With rev-vdW-DF2, we obtain for SnBrF3 [P4/mmm] a volume of 21.7 Å³/atom. With r2SCAN+rVV10, we obtain for CaH2O2-II a volume of 9.3 Å³/atom. In the lab, CaH2O2 (P-3m1) shows a volume of 10.96 Å³/atom (diffraction). Calculations on KCuP3 [Fmmm] with r2SCAN+rVV10 yield a volume of 25.6 Å³/atom. With r²SCAN, we obtain for F2H7Li3Sr3 [P4/mmm] a volume of 11.0 Å³/atom. With r²SCAN, we obtain for Mo2CuB3 [P-6m2] a volume of 9.8 Å³/atom. Calculations on CuPt-ordered AlAs2Ga [R3m] with optB86b-vdW yield a volume of 23.1 Å³/atom. Calculations on Al2BaI6Te [P-1] with r2SCAN+rVV10 yield a volume of 40.9 Å³/atom. With r²SCAN, we obtain for B2Na3O6Y [P2_12_12_1] a volume of 12.2 Å³/atom. In the lab, B2Na3O6Y (P21/c) shows a volume of 12.17 Å³/atom (diffraction). With r²SCAN, we obtain for Br4O4Th3 [C2/m] a volume of 25.4 Å³/atom. Calculations on Br4H2Lu3 [P-3m1] with r2SCAN+rVV10 yield a volume of 21.4 Å³/atom. With r2SCAN+rVV10, we obtain for CsS2Tm [P6_3/mmc] a volume of 27.6 Å³/atom. With r²SCAN, we obtain for BNaPt [P-6m2] a volume of 16.8 Å³/atom. With BEEF-vdW, we obtain for C4NiSc3 [Immm] a volume of 11.3 Å³/atom. With r²SCAN, we obtain for HgIn [R-3m] a volume of 25.8 Å³/atom. Experimentally, HgIn (R-3m) has a volume of 24.25 Å³/atom (diffraction). Calculations on SrNi3S4 [I-42m] with GGA-PBEsol yield a volume of 17.8 Å³/atom. Calculations on Li3S4V [I-42m] with r2SCAN+rVV10 yield a volume of 20.2 Å³/atom.